DFT results

| formula | space group | case | functional | remark | result | experiment |
|---|---|---|---|---|---|---|
| CsV₃O₆(TeO₃)₂ | P6₃ | - | r²SCAN | - | magnetic moment 0.00 μB/atom | - |
| LiTe₂Cl₃ | C2/m | - | r²SCAN | - | electronic permittivity 5.90 | - |
| BaCa(O₂)₂ | C2/m | - | HSE06 | - | computed least direct gap 4.12 eV | - |
| ytterbium dihydride (YbH₂) | P6̄2m | - | GGA-PBEsol | - | rise of pressure for each kelvin at fixed volume and 300 K by PBEsol 2.32 MPa/K | - |
| Pt2Be | I4/mmm | - | phonons alone in PBEsol, at 300 K | - | mean free path of electrons at 300 K 17.7 nm | - |
| AgGaTeSe | Cc | - | r²SCAN | - | electronic permittivity by r2SCAN 8.90 | - |
| K₂Li₂Be₃F₁₀ | Fdd2 | - | r2SCAN+rVV10 | - | volume 12.4 Å³/atom | - |
| γ′-GaSe | R-3m | - | r2SCAN+rVV10 | - | computed Kane energy of the transition across the least direct gap 2.72 eV | - |
| In2PoSe2 | R3m | - | r2SCAN+rVV10 | - | volume 30.0 Å³/atom | - |
| Pb6Sn(CO3)7 | R3 | - | r²SCAN | - | magnetic moment 0.00 μB/atom | - |
| Ti₂BC | C2/m | - | r²SCAN | - | density 4.59 g/cm³; cohesive energy 6.73 eV/atom; states at Fermi level 0.313 per eV per atom | - |
| Ge₂TaSe₄ | P3m1 | - | r²SCAN | the magnetic order is undecided | largest atomic moment 0.42 μB; magnetisation 0.05 T; size of the spin polarisation at Fermi level 54 %; lead of parallel spins over the best other order 0.0 meV per magnetic atom | - |
| KNbSe₂ | P6₃/mmc | - | HSE06 | - | formation energy -1.14 eV/atom | - |
| Rb₂ZrSnTe₄ | C2/c | - | r2SCAN+rVV10 | - | computed least direct gap 1.45 eV | - |
| NaTiNi₂ | Fm3̄m | - | r²SCAN | - | share of sunlight that a flat surface absorbs 40 %; plasmonic quality −ε1/ε2 at 350 nm 0.83; reflectance at 350 nm 67 %; transmittance of daylight through a film 10 nm thick 23 %; contrast of the reflectance between polarisations at 350 nm 0 points; ratio of the second-greatest to the greatest of the three principal plasma energies 1 | - |
| LaSBr | P-62m | - | r2SCAN, of the electrons alone, at long wavelengths | - | refractive index 2.444; birefringence 0.143 | - |
| Bi₂Cd₂S₃I₄ | P3̄m1 | - | r2SCAN+D4 | - | volume 31.6 Å³/atom | - |
| LaNiCd₂ | Cmcm | - | r²SCAN | - | density 8.11 g/cm³; energy above competing phases -11 meV/atom; cohesive energy 3.04 eV/atom; states at Fermi level 0.47 per eV per atom | - |
| Sc₄NCl₆ | Pbam | - | r2SCAN+rVV10 | - | ratio of the second-greatest to the greatest of the three principal plasma energies 0.17 | - |
| chromium silicon telluride (CrSiTe₃) | R3̄ | double counting: following, kelvin: 600 | PBEsol+DMFT at 600 K, paramagnetic | - | paramagnet's gap by DMFT 0.6 eV; paramagnet's largest lasting local moment along one axis by DMFT 3.4 μB; largest instantaneous local moment along one axis by DMFT 3.63 μB | CrSiTe3 (layered rhombohedral R-3): band gap 0.4 eV (single crystal, 300 K, UV-visible absorption) |
| TlIF₆ | R3̄ | - | r2SCAN+rVV10 | - | formation energy -1.71 eV/atom | - |
| MnGe₃Te₄ | Pm | - | HSE06 | - | computed least direct gap 0.79 eV | - |
| Ge₂S₃ | Cmcm | - | r2SCAN+rVV10 with independent particles and HSE06's gap, at long wavelengths | - | long-wave birefringence by independent particles 0.040; long-wave refractive index by independent particles 2.40 | Ge2S3 (amorphous): refractive index 2.3 (infrared) |
| NaAg₂Sb | Cmcm | - | r²SCAN | - | energy above competing phases 22 meV/atom; states at Fermi level 0.32 per eV per atom | - |